La<sub>7</sub>Pt<sub>2</sub>Te<sub>2</sub> (Imm2, #44), Zr<sub>La</sub> defect (3-fold site), 1 out of 21 | vdW-DF3-opt2 (remark: doubtful: it includes the strain energy of another functional's geometry) | substitution energy: 1.62 eV
Zr<sub>2</sub>VTe<sub>6</sub>, sheet | HISS | largest spin moment on one atom: 2.020 μB
LaGaTeSe (Pm) | WC | formation energy: -1.23 eV/atom
Zn<sub>3</sub>S<sub>2</sub>Se (P3m1, #156), (11-20)-oriented surface, d<sub>slab</sub> = 5.8 Å | PET-MAD-S 1.6 (machine-learned potential) | surface energy: 0.53 J/m2
Ga<sub>6</sub>PAs<sub>5</sub> (R3, #146) | GW (G0W0 from r²SCAN) | calculated widest gap near the Fermi level: 1.675 eV | calculated gap between filled and empty levels: 1.675 eV
In3Ga3PSb5 (Cm) | DFT-LDA (remark: doubtful: it includes the strain energy of another functional's geometry) | formation energy: -0.11 eV/atom
CoNi (C2/m, #12), (001)-oriented surface, d<sub>slab</sub> = 7.5 Å | r²SCAN | density of states within about 0.2 eV of the Fermi level: 0.972 states/eV per atom | spin polarisation near the Fermi level: -71.09 % | largest spin moment on one atom: 1.942 μB
Pt<sub>2</sub>Pd (I4/mmm, #139), Ga<sub>Pt</sub> defect, 1 out of 18 | HSE | density of states within about 0.4 eV of the Fermi level: 0.998 states/eV per atom
zirconium molybdate (P-3m1, #164), Pd<sub>Mo</sub> defect, x_Pd = 25% | HSE03 | calculated widest gap near the Fermi level: 1.855 eV | calculated gap between filled and empty levels: 1.855 eV
Cu<sub>2</sub>HfS<sub>2</sub>Se (C2/m, #12), (001)-oriented surface, d<sub>slab</sub> = 13.3 Å | r²SCAN | surface energy: 0.43 J/m2
K2SrCd2O4 (C2/m), (010) surface, 7.4 Å film | r²SCAN | electron affinity: 2.12 eV
RbK2I3 (P-3m1), neutral I vacancy (next to 3 K and 3 Rb), 24-atom cell, from the pure elements | GGA-PBEsol | formation energy: 3.67 eV
Mo<sub>4</sub>Cr<sub>5</sub> (I4/mmm, #139), (110)-oriented surface, d<sub>slab</sub> = 6.3 Å | MS1 (remark: doubtful: it includes the strain energy of another functional's geometry) | surface energy: 3.02 J/m2
wurtzite cadmium selenide, Ca<sub>Cd</sub> defect, 1 out of 18 | DD-PBE0 | calculated widest gap near the Fermi level: 1.447 eV | calculated gap between filled and empty levels: 1.447 eV [lab value: undoped CdSe (α, P63mc): band gap = 1.74 eV (298 K)]
In5Ga3P8 (Cm) | HSE | calculated widest gap near the Fermi level: 1.441 eV | calculated gap between filled and empty levels: 1.441 eV
ZrTiSe<sub>4</sub> (P2/m, #10), Al<sub>Zr</sub> defect, 1 out of 4 | HSE06+D3(BJ) | density of states within about 0.4 eV of the Fermi level: 0.179 states/eV per atom
La2O3 (R-3c), (0001) surface, 10.3 Å film | r²SCAN | ionization potential: 2.87 eV
1T-niobium disulfide (P-3m1, #164), N<sub>S</sub> defect, 1 out of 18 | SevenNet-l3i5 (machine-learned potential) (remark: doubtful: it includes the strain energy of another functional's geometry) | substitution energy: 1.03 eV
YNpSb<sub>2</sub> (P4/mmm, #123), (110)-oriented surface, d<sub>slab</sub> = 6.1 Å | GGA-PBEsol | surface energy: 0.69 J/m2
Mg<sub>2</sub>Pt<sub>6</sub>B (Fm-3m, #225), Ag<sub>Mg</sub> defect, 1 out of 8 | r²SCAN+SOC | density of states within about 0.4 eV of the Fermi level: 0.523 states/eV per atom
TiMnSb (P4/nmm, #129) | WC (remark: without LO-TO splitting) | highest zone-center phonon: 310 cm-1
Pd<sub>20</sub>ZnCd<sub>3</sub> (I4/mmm, #139) | r²SCAN | calculated band gap: 0.00 eV
Fe<sub>4</sub>Pd<sub>4</sub>Ni<sub>5</sub>, (100) film, thickness ≈ 9 Å, indices referred to the ordered cell, Co substituted for the outermost Fe | r²SCAN | work function: 4.59 eV
chalcopyrite BeGeN<sub>2</sub>, (110)-oriented surface, d<sub>slab</sub> = 8.9 Å | r²SCAN+SOC | calculated band gap: 2.54 eV [lab value: bulk BeGeN2 (Pmc21): band gap = 4.9 eV (powder, diffuse reflectance)]
Li<sub>6</sub>Be<sub>3</sub>Si<sub>2</sub>Ge (Imm2, #44) | SevenNet-l3i5 (machine-learned potential) | shear modulus (Hill average): 27.68 GPa | Young's modulus (Hill average): 72.90 GPa | highest zone-centre vibration of the computed cell: 463.1 cm⁻¹ | energy of mixing from Li2BeSi and Li2BeGe in the F-43m structure: -4.845 meV/atom | Poisson's ratio (Hill average): 0.317 | longitudinal speed of sound in a polycrystal: 6.771 km/s
PrCoGe (P4/nmm, #129) | GGA-PBEsol | formation energy: -0.61 eV/atom
CrIr<sub>5</sub> (P4/mmm, #123), Ru<sub>Ir</sub> defect (site 2 of 3), 1 out of 45 | r²SCAN+rVV10 | substitution energy: -0.10 eV
Na<sub>2</sub>ZnSiSe<sub>4</sub> (I-4, #82), (100)-oriented surface, d<sub>slab</sub> = 16.6 Å | DFT-LDA (remark: doubtful: it includes the strain energy of another functional's geometry) | surface energy: 0.39 J/m2
In<sub>3</sub>Ga<sub>5</sub>Se<sub>4</sub>S<sub>4</sub> (Pm, #6) | PET-OMat-S+D3(BJ) (machine-learned potential) | lowest optical phonon at the zone centre (negative if imaginary): 43.50 cm⁻¹
CrCo2Zn2 (I4/mmm), neutral Co-on-Cr antisite, 25-atom cell | BLYP | density of states within about 0.4 eV of the Fermi level: 0.818 states/eV per atom
Cu<sub>2</sub>SnCl<sub>6</sub>, sheet | MS-B86bl | electron affinity: 4.82 eV
SrAu<sub>2</sub>In (R-3m, #166) | DFT-LDA | density of states within about 0.4 eV of the Fermi level: 0.453 states/eV per atom